PBEsol predicts that Ti$_2$Si$_2$O$_7$ (space group C2/m) has a DOS near E$_F$ (about ±0.4 eV) of 0.464 states/eV per atom, a spin polarization around the Fermi energy of 58.18 % and a largest local spin magnetic moment μ$_{spin}$ of 0.677 μ_B.
PBEsol gives Ti3Ta3C4Si2 (space group P3m1) a DOS near E$_F$ (about ±0.4 eV) of 0.351 states/eV per atom, a polycrystalline shear modulus in the Voigt-Reuss-Hill approximation of 139.5 GPa, a VRH Young's modulus of 347.0 GPa, a c$_{11}$ of 383.9 GPa, a c$_{12}$ of 117.5 GPa and a c$_{13}$ of 168.3 GPa.
r2SCAN+D4 gives La6P2SeS3 (space group C2) a DOS near E$_F$ (about ±0.4 eV) of 0.447 states/eV per atom and an enthalpy of mixing ΔH$_{mix}$ from the Immm end members La$_3$PSe$_2$ and La$_3$PS$_2$ of 2.909 meV/atom.
r2SCAN gives ScAgIn intermetallic (space group Amm2) a DOS near E$_F$ (about ±0.4 eV) of 0.667 states/eV per atom and an ω$_{max}$(Γ) of the simulation cell of 220.6 cm^-1.
OFR2 gives YAg$_2$In intermetallic (space group Fm$\bar{3}$m) a DOS near E$_F$ (about ±0.4 eV) of 0.357 states/eV per atom.
N12 predicts that LaYNi$_2$ intermetallic (space group Pm) has a DOS near E$_F$ (about ±0.4 eV) of 0.820 states/eV per atom.
MGGAC predicts that GdIr$_2$Si$_2$ (gadolinium iridium silicide) (space group I4/mmm) (ε$_{biax}$ = +1% in the (001) plane) has a DOS near E$_F$ (about ±0.4 eV) of 0.294 states/eV per atom and a largest local spin magnetic moment μ$_{spin}$ of 6.888 μ_B.
PBEsol gives CaYIrRh$_3$ intermetallic (space group R3m) a DOS near E$_F$ (about ±0.4 eV) of 0.822 states/eV per atom, a polycrystalline shear modulus in the Voigt-Reuss-Hill approximation of 69.86 GPa, a VRH Young's modulus of 184.2 GPa, an ω$_{max}$(Γ) of the simulation cell of 264.5 cm^-1, an enthalpy of mixing ΔH$_{mix}$ from the F$\bar{4}$3m end members CaYIr$_4$ and CaYRh$_4$ of -5.240 meV/atom and an isotropic Poisson ratio (VRH) of 0.319.
r2SCAN+rVV10 predicts that Sn$_2$MoSiO$_6$ (space group R3) has a DOS near E$_F$ (about ±0.4 eV) of 0.283 states/eV per atom, a spin polarization around the Fermi energy of 99.99 % and a largest local spin magnetic moment μ$_{spin}$ of 1.266 μ_B.
HSE06 gives La4SnSeS2 (space group I-4m2) a DOS near E$_F$ (about ±0.4 eV) of 0.349 states/eV per atom, a polycrystalline shear modulus in the Voigt-Reuss-Hill approximation of 39.10 GPa, a VRH Young's modulus of 98.56 GPa, an ω$_{max}$(Γ) of the simulation cell of 244.7 cm^-1, an enthalpy of mixing ΔH$_{mix}$ from the I4/mmm end members La$_4$SnSe$_3$ and La$_4$SnS$_3$ of 1.247 meV/atom and an isotropic Poisson ratio (VRH) of 0.260.
r2SCAN+SOC predicts that BaSr$_3$Ni$_4$Si$_4$ (barium strontium nickel silicide) (space group I4mm) (ε$_{biax}$ = +1.5% in the (100) plane) has a DOS near E$_F$ (about ±0.4 eV) of 0.657 states/eV per atom, a strain energy of 2.095 meV/atom and an average in-plane normal stress (+ tensile, − compressive) of 0.892 GPa.
r2SCAN+D3(BJ)-ATM gives LuScZnIn intermetallic (space group I4/mmm) a DOS near E$_F$ (about ±0.4 eV) of 0.580 states/eV per atom and an enthalpy of mixing ΔH$_{mix}$ from the P4/mmm end members Sc$_2$ZnIn and Lu$_2$ZnIn of 6.202 meV/atom.
PBEsol gives FeNi$_5$ intermetallic (space group P2/m) a DOS near E$_F$ (about ±0.4 eV) of 1.013 states/eV per atom, a spin polarization around the Fermi energy of -58.11 % and a largest local spin magnetic moment μ$_{spin}$ of 2.815 μ_B.
PBEsol+D3(BJ) predicts that As$_2$SSe$_2$ (space group Immm) has a DOS near E$_F$ (about ±0.4 eV) of 0.347 states/eV per atom.
HSE06+D3(BJ) predicts that Cu$_2$VTe$_2$S$_2$ (space group Cmm2) has a DOS near E$_F$ (about ±0.4 eV) of 0.206 states/eV per atom and an enthalpy of mixing ΔH$_{mix}$ from the P$\bar{4}$2m end members Cu$_2$VS$_4$ and Cu$_2$VTe$_4$ of -46.84 meV/atom.
r2SCAN predicts that TaMo$_3$ intermetallic (space group Immm) has a DOS near E$_F$ (about ±0.4 eV) of 0.477 states/eV per atom.
LDA predicts that rock-salt SnP (space group Fm$\bar{3}$m) (remark: doubtful) has a DOS near E$_F$ (about ±0.4 eV) of 0.327 states/eV per atom.
r2SCAN gives Sr$_2$Pd$_2$Au$_2$SiGe$_3$ (space group C2) a DOS near E$_F$ (about ±0.4 eV) of 0.420 states/eV per atom, an ω$_{max}$(Γ) of the simulation cell of 295.0 cm^-1 and an enthalpy of mixing ΔH$_{mix}$ from the I$\bar{4}$m2 end members SrPdAuSi$_2$ and SrPdAuGe$_2$ of -3.608 meV/atom.
rVV10 predicts that ordered ZrTe$_{0.75}$Se$_{1.25}$ (space group Cm) has a DOS near E$_F$ (about ±0.4 eV) of 0.231 states/eV per atom, a polycrystalline shear modulus in the Voigt-Reuss-Hill approximation of 19.23 GPa, a VRH Young's modulus of 47.71 GPa, an ω$_{max}$(Γ) of the simulation cell of 230.6 cm^-1, an enthalpy of mixing ΔH$_{mix}$ from the P$\bar{3}$m1 end members ZrTe$_2$ and ZrSe$_2$ of 10.45 meV/atom and an isotropic Poisson ratio (VRH) of 0.240.
HSE06 predicts that MgCdInBi intermetallic (space group Pmmm) has a DOS near E$_F$ (about ±0.4 eV) of 0.347 states/eV per atom and an ω$_{max}$(Γ) of the simulation cell of 177.1 cm^-1.
r2SCAN+rVV10 gives V$_4$Si$_3$GeS$_4$ (space group I$\bar{4}$2m) a DOS near E$_F$ (about ±0.4 eV) of 0.549 states/eV per atom.
optB88-vdW predicts that Mn$_2$CoPt$_9$ intermetallic (space group P$\bar{3}$m1) (remark: not the ground state) has a DOS near E$_F$ (about ±0.4 eV) of 1.013 states/eV per atom, a spin polarization around the Fermi energy of -15.11 % and a largest local spin magnetic moment μ$_{spin}$ of 3.666 μ_B.
r2SCAN+SOC gives Y$_6$Sb$_3$Te$_2$Se (space group C2/m) a DOS near E$_F$ (about ±0.4 eV) of 0.382 states/eV per atom.
r2SCAN gives Ir$_2$PtNiAl$_2$ intermetallic (space group P4mm) a DOS near E$_F$ (about ±0.4 eV) of 0.734 states/eV per atom.
N12 predicts that Ca$_2$LaSe$_3$ (calcium lanthanum selenide) (space group C2/m) has a DOS near E$_F$ (about ±0.4 eV) of 0.528 states/eV per atom.
r2SCAN-L gives spinel MgV2O4 (space group Fd-3m) (remark: not the ground state) a DOS near E$_F$ (about ±0.4 eV) of 0.544 states/eV per atom, a spin polarization around the Fermi energy of 96.38 % and a largest local spin magnetic moment μ$_{spin}$ of 1.824 μ_B. Experimentally, it has an ordered moment of 0.47 μB (for V, the component along c, at a low temperature, by neutron diffraction, on a single crystal).
r2SCAN+SOC gives Ba6Sn2PbGe3 (space group C2) a DOS near E$_F$ (about ±0.4 eV) of 0.398 states/eV per atom.
HSE12s gives Nb$_{10}$CoIr intermetallic (space group C2/m) a DOS near E$_F$ (about ±0.4 eV) of 0.692 states/eV per atom.
r2SCAN+SOC predicts that ScPb intermetallic (space group P2$_1$/m) has a DOS near E$_F$ (about ±0.4 eV) of 0.597 states/eV per atom.
BEEF-vdW gives InGeSb (space group P2$_1$3) (lattice parameters set to AuGeSb values) a DOS near E$_F$ (about ±0.4 eV) of 0.528 states/eV per atom.
TM gives PdCu intermetallic (space group R$\bar{3}$m) a DOS near E$_F$ (about ±0.4 eV) of 1.098 states/eV per atom.
TASK predicts that CoNi3Ga4Ge4 (space group I-42m) (-3.6% uniaxial strain along [110]) has a DOS near E$_F$ (about ±0.4 eV) of 0.424 states/eV per atom.